{"formula": "In₂Pd₃", "sg": "I4/mmm", "xc": "DFT-HSE06", "calculated band gap [eV]": 0.00}
{"formula": "ordered ZnS₀.₆Se₀.₄", "sg": "C2", "xc": "PBEsol+D3(BJ)", "calculated band gap [eV]": 1.63}
{"formula": "zinc-blende BP", "sg": "F-43m", "case": "-1.6% uniaxial strain along [001]", "xc": "GFN1-xTB (tight binding)", "calculated band gap [eV]": 1.85, "measured": "unstrained BP (F-43m): band gap = 2.0 eV (300 K)"}
{"formula": "GaZnRhIr", "sg": "F4̄3m", "xc": "DFT-PBEsol", "calculated band gap [eV]": 0.00}
{"formula": "Hg₅S₂SeTe₂", "sg": "C2/m", "case": "lattice parameters set to Sn₅S₂SeTe₂ values", "xc": "DFT-HSE06", "calculated band gap [eV]": 0.00}
{"formula": "Al₂In₂As₃Sb", "sg": "Pmm2", "xc": "GW (G0W0 from r2SCAN)", "calculated band gap [eV]": 1.18}
{"formula": "ordered Sr₀.₂₅Ca₀.₇₅O", "sg": "Pm3̄m", "case": "+2% biaxial strain parallel to (001)", "xc": "PBEsol+D3(BJ)", "calculated band gap [eV]": 3.05}
{"formula": "CuV2O6", "sg": "P-1", "case": "-0.5% uniaxial strain along [001]", "xc": "DFT-HSE06", "calculated band gap [eV]": 3.49}
{"formula": "ordered Cs₀.₂₅K₀.₇₅Cl", "sg": "Cmmm", "xc": "M11", "calculated band gap [eV]": 10.57}
{"formula": "Al₃Pd₂Ba", "sg": "P6/mmm", "xc": "BLYP", "remark": "doubtful: it relaxed to a cell whose proportions differ from the given one's by over 8%", "calculated band gap [eV]": 0.00}
{"formula": "Sn4Te4SSe3", "sg": "Cm", "xc": "DFT (LDA)", "calculated band gap [eV]": 0.00}
{"formula": "super-Cmcm indium antimonide", "case": "-1.2% [001] uniaxial strain", "xc": "DFT-PBEsol", "calculated band gap [eV]": 0.00, "measured": "unstrained InSb (zincblende, F-43m): band gap = 0.18 eV (298 K)"}